Calculated properties

1. MgPd2Ag (space group F-43m): EAM (force field) lowest optical phonon at the zone centre (negative if imaginary) 126.8 cm⁻¹
2. Mo2V2S3Te5 (space group P3m1): rVV10 density of states within about 0.4 eV of the Fermi level 0.379 states/eV per atom, spin polarisation near the Fermi level -15.45 %, shear modulus (Hill average) 23.17 GPa, Young's modulus (Hill average) 58.98 GPa, elastic constant C11 115.3 GPa, elastic constant C12 39.06 GPa
3. Y4Ru4Ga (space group C2/m): PBEsol formation energy -0.34 eV per atom
4. Ga4BP4Sb (space group R3m): MACE-MPA-0 (machine-learned potential) shear modulus (Hill average) 29.68 GPa, Young's modulus (Hill average) 78.63 GPa, elastic constant C11 103.9 GPa, elastic constant C12 47.44 GPa, elastic constant C13 58.51 GPa, elastic constant C33 151.8 GPa
5. LaTlSeTe (space group P-6m2): PBE0 calculated band gap 2.51 eV
6. antipolar orthorhombic ZrO2: HSE06 calculated band gap 5.40 eV [measured: ZrO2 (phase not stated): band gap 6.0 eV (298 K)]
7. PtAu4Zn4 (space group I4/mmm): LDA calculated band gap 0.00 eV
8. ordered GaTe0.5Se0.5 (space group P-3m1): GW (G0W0 from r2SCAN) calculated band gap 1.58 eV [measured: GaTe0.5Se0.5 (alloy, monoclinic, C2/m): band gap 1.8 eV (nanostructure, photoluminescence)]
9. Y8C2BiPb3 (space group Amm2), (001)-plane biaxial strain: +1.6%, cell clamped out of plane: r2SCAN+rVV10 calculated band gap 0.00 eV
10. Ir2AgCuAl2 (space group P4mm): PET-OMat-S (machine-learned potential) elastic constant C44 75.11 GPa, Poisson's ratio (Hill average) 0.335, longitudinal speed of sound in a polycrystal 4.420 km/s, transverse speed of sound in a polycrystal 2.201 km/s, elastic Debye temperature 302.0 K
11. FeNbF6 (space group Fm-3m): r2SCAN largest spin moment on one atom 3.696 μB
12. AlGa3S4I4 (space group Cm): DSH calculated band gap 2.99 eV
13. Ir2Ta (space group Pnma): PBEsol (remark: without LO-TO splitting) highest zone-center phonon frequency 189 cm⁻¹
14. CoPd4In3 (space group P2/m), +1.6% biaxial strain in the (001) plane, other dimensions held: PBEsol mean distance to the nearest neighbour 2.740 Å, shortest distance from Co to its first shell of neighbours 2.709 Å, longest distance from Co to its first shell of neighbours 2.928 Å
15. Te3Se4 (space group C2/m), at 6 GPa: LDA volume 23.4 Å³ per atom
16. Lu6In2N (space group Fm-3m), keeping the Sc6In2N lattice: PET-OMat-S (machine-learned potential) longitudinal speed of sound in a polycrystal 4.151 km/s, transverse speed of sound in a polycrystal 2.308 km/s, elastic Debye temperature 279.5 K
17. SrCaFeN2 (space group C2/m): HSE06 shortest distance from N to its first shell of neighbours 1.891 Å, longest distance from N to its first shell of neighbours 1.958 Å
18. Sn4Ge2S3Te3 (space group Pm): PBEsol volume 25.9 Å³ per atom
19. MnFe3PdNi5 (space group Pmm2): MACE-MPA-0 (machine-learned potential) shear modulus (Hill average) 79.40 GPa, Young's modulus (Hill average) 205.5 GPa, Poisson's ratio (Hill average) 0.294, longitudinal speed of sound in a polycrystal 5.601 km/s, transverse speed of sound in a polycrystal 3.026 km/s, elastic Debye temperature 440.2 K
20. Zr6AlGa2N3 (space group C2/m): AM05 density of states within about 0.4 eV of the Fermi level 0.381 states/eV per atom
21. Ca2CdO3 (space group C2/m): SevenNet-l3i5 (machine-learned potential) volume 14.0 Å³ per atom
22. CrHfCN (space group R3m): PET-OMat-S (machine-learned potential) (remark: not the ground state) shear modulus (Hill average) 140.1 GPa, Young's modulus (Hill average) 347.2 GPa, elastic constant C11 432.5 GPa, elastic constant C12 146.1 GPa, elastic constant C13 116.8 GPa, elastic constant C33 379.7 GPa
23. C2H4N2Se2 (space group P2_1/c): r2SCAN+D3(BJ) mean electron effective mass 1.12 electron masses
24. CoRhAs2 (space group P21/m): r2SCAN bulk modulus 171 GPa